DFT results

Formula & Space group & System & Method & Remark & Result & lab value \\
\hline
NaO$_6$Pb$_2$Ru & R3, no. 146 & - & r2SCAN+rVV10 & - & DOS within ~0.2 eV of E$_F$ 0.243 states/eV per atom; electron spin polarization in an energy window around E$_F$ -49.49 %; largest atomic spin magnetic moment 1.420 μB & - \\
CoNbTi$_4$ & P4/mmm, no. 123 & - & DFT (r2SCAN) & - & formation energy per atom -0.08 eV atom⁻¹ & - \\
Hf$_3$Ru & Immm, no. 71 & - & DFT (r2SCAN) & - & formation energy per atom -0.37 eV atom⁻¹ & - \\
eta-AuSn$_4$ & Ccce, no. 68 & +1.6% (001) biaxial strain, out-of-plane dimension fixed & MACE-MPA-0 (machine-learned potential) & - & softest optical mode frequency at q = 0 (negative if unstable) 18.48 cm^-1 & - \\
BrF$_2$K$_3$ & Immm, no. 71 & - & HSE06+BSE & - & lowest direct exciton binding energy 1.273 eV; lowest bright exciton energy 4.687 eV; refractive index n at 589 nm with electron-hole interaction 1.622 & - \\
FrGaO$_2$ & I$\bar{4}$2d, no. 122 & using the FrInO$_2$ cell parameters & PET-MAD-S 1.6+D3(BJ) (machine-learned potential) & doubtful; without LO-TO splitting & highest Γ-point phonon frequency 696 cm^-1 & - \\
SeZn & P3m1, no. 156 & - & DFT (r2SCAN) & without LO-TO splitting & highest Γ-point phonon frequency 246 cm^-1 & SeZn (zinc blende, F-43m): highest zone-centre phonon = 205 cm⁻¹ (powder, 300 K, Raman scattering) \\
AgMgPd$_2$ & P4/mmm, no. 123 & - & HSE12s & - & DOS within ~0.2 eV of E$_F$ 0.189 states/eV per atom; average Fermi velocity 10.10 10⁵ m/s & - \\
Cu3Al3SeS5 & P31m & - & DFT (LDA) & - & formation energy per atom -0.78 eV atom⁻¹ & - \\
AgAuInMg & F$\bar{4}$3m, no. 216 & - & DFT-PBEsol & - & DOS within ~0.2 eV of E$_F$ 0.230 states/eV per atom; average Fermi velocity 13.18 10⁵ m/s; VRH shear modulus G 20.50 GPa; Young's modulus (Voigt–Reuss–Hill average) 57.30 GPa; elastic modulus C$_{11}$ 98.15 GPa; elastic modulus C$_{12}$ 90.58 GPa & - \\
LiLuS$_2$ & I4$_1$/amd, no. 141 & - & DFT-PBEsol & - & bulk modulus K 63 GPa & - \\
AuIrS$_2$ & R$\bar{3}$m, no. 166 & - & hybrid DFT (HSE06) & - & V/N 19.2 Å^3/atom & - \\